DFT results

Q: What does PET-OMat-S+D3(BJ) (machine-learned potential) give for CdZnS₂ in #156 (+1.2% (0001) biaxial strain)?
A: The mean atomic volume is 22.6 A^3/atom.

Task: estimate the PBEsol result for Pb₂SeTe in #166.
Answer: mean atomic volume 30.8 A^3/atom

Measurements on SiC (R3m) find a volume of 10.36 Å³/atom (diffraction).
Q: What does optB86b-vdW give for SiC in #194?
A: The mean atomic volume is 16.3 A^3/atom.

Task: estimate the MACE-MPA-0 (machine-learned potential) result for ZnSn₃O₄ in #123.
Answer: mean atomic volume 18.3 A^3/atom